Simulation summary

GAM run on D022 VPd3 [I4/mmm] (remark: doubtful) finished: average volume per atom = 15.5 Å³ per atom; vs measured: volume = 14.34 Å³/atom (diffraction)
HSE06 run on orthorhombic ordered Sn0.25Ge0.25Si0.5O2 [Immm] finished: average volume per atom = 9.2 Å³ per atom
HSE06 run on B2 MnRh, +2.4% equibiaxial strain in (110) finished: average volume per atom = 15.1 Å³ per atom; vs measured: unstrained MnRh (Pm-3m): volume = 14.20 Å³/atom (diffraction)
PBEsol run on Hg3Zn5S5Se3 [P3m1] finished: average volume per atom = 22.5 Å³ per atom
rev-vdW-DF2 run on Sc3Te2Se [P-3m1], -1.5% uniaxial strain along [0001] finished: average volume per atom = 23.3 Å³ per atom
PET-OMAD-S (machine-learned potential) run on cubic YGa3 [Pm-3m] finished: average volume per atom = 18.6 Å³ per atom
r²SCAN+rVV10 run on tetragonal ordered Ga0.2In0.8N [I-4m2] finished: average volume per atom = 14.6 Å³ per atom
r2SCAN run on monoclinic calcium metatantalate [C2/m] finished: average volume per atom = 13.8 Å³ per atom; vs measured: CaTa2O6 (Pnma): volume = 12.41 Å³/atom (diffraction)